First-principles data

compound	space group	system	theory	remark	result	experimental value
ordered Hf0.5Zr0.5O2	Pc, no. 7	-	DFT (PBEsol)	-	atomic volume 11.1 Å3/atom	-
CdMg5Te6	C2	+1% uniaxial strain along [010]	PET-MAD-S 1.6 (machine-learned potential)	-	E_strained − E_unstrained 0.577 meV per atom; applied uniaxial stress (σ > 0 for tension) 0.644 GPa	-
InCrO3 (indium chromium oxide)	Pna21, no. 33	+2.4% biaxial strain parallel to (100)	DFT (PBE)	-	atomic volume 11.2 Å3/atom	-
YNi2B (yttrium nickel boride)	P6222, no. 180	-	DFT (PBE)	-	a-axis length 5.091 Å; c-axis lattice parameter 7.240 Å	-
VSeS	P-6m2	-	PBE+D3(BJ)	-	theoretical density 5.021 g cm⁻³; avg. NN distance rNN 2.396 Å; a-axis length 3.210 Å; c-axis lattice parameter 24.01 Å; average nearest-neighbor distance at the 6-coordinate V site 2.410 Å	-
ordered Hf0.5Ti1.5AlC	P3m1, no. 156	-	MACE-MPA-0 (machine-learned potential)	-	elastic stiffness constant C44 85.34 GPa; ν_VRH 0.241; polycrystalline P-wave velocity 6.588 km/s; speed of sound (shear waves, polycrystal) 3.850 km/s; Debye temperature from elastic wave velocities 520.1 K	-
Ta2GaC MAX phase	P63/mmc	+1% uniaxial strain along [0001]	DFT (PBE)	-	near-Fermi-level density of states (DOS, window half-width ≈ 0.2 eV) 0.390 states/eV per atom; E_strained − E_unstrained 0.776 meV per atom; applied uniaxial stress (σ > 0 for tension) 2.026 GPa	-
RuWN2 (ruthenium tungsten nitride)	P4/mmm, no. 123	at the lattice parameters of ZrWN2	DFT (PBE)	-	avg. NN distance rNN 2.233 Å; average nearest-neighbor distance at the 6-coordinate Ru site 2.233 Å	-
InGaSnO5	P2/m	-3% biaxial strain in the (001) plane	DFT (PBE)	-	atomic volume 13.0 Å3/atom	-
LiInO2	I41/amd	+1% uniaxial strain along [001]	DFT (PBEsol)	-	atomic volume 11.0 Å3/atom	-
ordered Sn0.1Si0.4Ge0.5	R3m, no. 160	-	PET-OMAD-S (machine-learned potential)	-	lowest q = 0 optical phonon frequency ν_opt (minus sign if imaginary) 33.49 cm-1	-
BN	P63/mmc, no. 194	-	DFT (PBEsol)	doubtful	directionally averaged hole effective mass (harmonic mean) 1.125 m_e	-
intermetallic AuCu5Sn6	P-3m1, no. 164	under uniaxial strain of -1.5% in the [0001] direction	DFT (PBEsol)	-	atomic volume 18.8 Å3/atom	-
LaScO3	P3m1	at 16 GPa	hybrid DFT (HSE06)	-	computed direct gap Eg,dir 5.634 eV	LaScO3 (Pnma) at ambient pressure: band gap = 6.0 eV (onset of optical conductivity)
NaTl-type LiZn	-	-	DFT (PBEsol)	-	near-Fermi-level density of states (DOS, window half-width ≈ 0.2 eV) 0.304 states/eV per atom; average vF 10.15 10⁵ m/s	-
AsNbO4	Pnna, no. 52	-	MACE-MPA-0 (machine-learned potential)	-	largest normal-mode wavenumber at the simulation cell's Brillouin-zone center 881.1 cm-1	-
MnNiP	P-62m	-	DFT (PBE)	-	atomic volume 11.4 Å3/atom	-
Sr2GeMnO6	P-3m1	-	PBE0	not the ground state	maximum spin magnetic moment on a single atom 2.609 μB	-
Sn3As4	P-43m	-	PBE0	-	computed VBM–CBM gap 1.67 eV	-
Au5Sb (gold antimonide)	R32, no. 155	-	DFT (PBE)	-	ΔHf 0.06 eV per atom	-
LuBO3	Pnma, no. 62	pressure: 3 GPa	HSEsol	-	computed VBM–CBM gap 6.56 eV	-
Sb2POBr	P4/nmm, no. 129	-	DFT (PBEsol)	-	ΔHf -0.62 eV per atom	-
YIn2GaO6 (yttrium indium gallium oxide)	P-6m2, no. 187	-	DFT (PBE)	-	elastic stiffness constant C33 209.3 GPa; elastic stiffness constant C44 54.62 GPa; ν_VRH 0.357; polycrystalline P-wave velocity 5.835 km/s; speed of sound (shear waves, polycrystal) 2.754 km/s; Debye temperature from elastic wave velocities 387.0 K	-
YNbO4 (yttrium niobium oxide)	P21, no. 4	-3% biaxial strain parallel to (001)	TPSS	-	computed direct gap Eg,dir 2.727 eV	unstrained YNbO4 (C2/c): optical gap = 4.3 eV (luminescence excitation spectrum)
Si2N2O	Imm2, no. 44	-	SevenNet-l3i5 (machine-learned potential)	-	atomic volume 12.3 Å3/atom	Si2N2O (Cmc21): volume = 11.81 Å³/atom (diffraction)
α-Si3N4	-	+3% biaxial strain parallel to (11-20)	GFN1-xTB (tight binding)	-	atomic volume 11.9 Å3/atom	unstrained Si3N4 (P31c): volume = 10.49 Å³/atom (diffraction)
ordered W0.25Mo0.75S2	P-6m2, no. 187	-	optB88-vdW	doubtful: it includes the strain energy of another functional's geometry	ΔHf -1.11 eV per atom	-
CoNi2Cu	P2/m	-	DFT (PBE)	-	net magnetization 0.69 μ_B/atom	-
TaMo2CrN4 (tantalum molybdenum chromium nitride)	P3m1, no. 156	pressure: 6 GPa	DFT (LDA)	doubtful	near-Fermi-level density of states (DOS, window half-width ≈ 0.2 eV) 0.376 states/eV per atom	-
nickeline (NiAs)	-	P63/mmc starting geometry	DFT (PBE)	-	a-axis length 3.648 Å; c-axis lattice parameter 5.050 Å; theoretical density 7.626 g cm⁻³; avg. NN distance rNN 2.455 Å; minimum distance from Ni to any other atom 2.455 Å	a = 3.609, c = 5.019 Å (niccolite), density = 7.79 g/cm³ (nickeline)
Ba2TiPbO6	Amm2	-	DFT (PBEsol)	-	lowest q = 0 optical phonon frequency ν_opt (minus sign if imaginary) 75.84 cm-1	-
Mg3Cd4SeTe6	Cm, no. 8	-2% biaxial strain parallel to (001)	PBEsol+D3	-	E_strained − E_unstrained 3.357 meV per atom; mean in-plane stress σ∥ (positive = tensile) -0.894 GPa	-